Simulation summary

[GGA-PBE] Ge7C (P-43m, No. 215): formation energy from the elements = 0.30 eV/atom
[DFT-LDA] TaNb2CN2 (Immm): formation energy from the elements = -1.16 eV/atom
[PET-MAD-S 1.6 (machine-learned potential)] ZrTiN2 (R-3m, No. 166): formation energy from the elements = -1.93 eV/atom
[GGA-PBE] SnGe (F-43m, No. 216): formation energy from the elements = 0.03 eV/atom
[MACE-MPA-0 (machine-learned potential)] PtCu5 (C2/m): formation energy from the elements = -0.07 eV/atom
[SevenNet-0+D3(BJ) (machine-learned potential)] tin tetrachloride (P2/c, No. 13): formation energy from the elements = -1.12 eV/atom
[revTPSS] thorite (thorium silicate): formation energy from the elements = -3.39 eV/atom [measured: formation enthalpy -2118 kJ/mol, or -3.658 eV per atom (by oxide melt solution calorimetry)]
[SevenNet-0 (machine-learned potential)] Hf3Ta9In10 (C2/m, No. 12): formation energy from the elements = 0.11 eV/atom
[r²SCAN] Pb2WO5 (C2/m, No. 12): formation energy from the elements = -1.90 eV/atom
[GGA-PBEsol] HgCdSTe (R3m, No. 160) (remark: doubtful: it includes the strain energy of another functional's geometry): formation energy from the elements = -0.31 eV/atom
[r²SCAN] FeNiB (Ima2, No. 46) (remark: doubtful: it includes the strain energy of another functional's geometry): formation energy from the elements = -0.20 eV/atom
[GGA-PBE] Ga2AlAsSb2 (Imm2, No. 44): formation energy from the elements = -0.23 eV/atom
[GGA-PBEsol] AlB3As4 (P-43m): formation energy from the elements = 0.08 eV/atom
[AM05] MgC2 (I4/mmm) (remark: doubtful: it includes the strain energy of another functional's geometry): formation energy from the elements = 0.53 eV/atom [measured: MgC2 (P42/mnm): formation enthalpy 21 kcal/mol (298 K)]
[GGA-PBEsol] Ru2Rh (C2/c, No. 15) (remark: doubtful: it includes the strain energy of another functional's geometry): formation energy from the elements = 0.00 eV/atom
[PBE+D4] Bi2TeSe2 (C2/m, No. 12): formation energy from the elements = -0.33 eV/atom [measured: Bi2TeSe2 (R-3m): formation enthalpy -128 kJ/mol]
[SCAN] Pt2Li3AgH4 (C2, No. 5) (remark: doubtful: it includes the strain energy of another functional's geometry): formation energy from the elements = -0.41 eV/atom
[SevenNet-l3i5 (machine-learned potential)] Pt5Cu3Al2 (C2/m, No. 12): formation energy from the elements = -0.48 eV/atom
[GGA-PBEsol] AlInGa4As6 (Cm, No. 8): formation energy from the elements = -0.31 eV/atom
[PET-MAD-S 1.6 (machine-learned potential)] C14 CaMg2: formation energy from the elements = -0.14 eV/atom [measured: formation enthalpy -40.2 kJ/mol (Laves phase, 298 K, Sn solution calorimetry)]
[PBE+D3(BJ)] WMo2VSO7 (Cm, No. 8): formation energy from the elements = -1.78 eV/atom
[r²SCAN] Rb2KAsClF5 (I4mm, No. 107): formation energy from the elements = -2.55 eV/atom
[DFT-LDA] CoNi3Ag4Cu8 (P3m1, No. 156) (remark: doubtful: it includes the strain energy of another functional's geometry): formation energy from the elements = 0.24 eV/atom
[PET-OMAD-S (machine-learned potential)] ZrNb3 (Cmmm, No. 65): formation energy from the elements = 0.05 eV/atom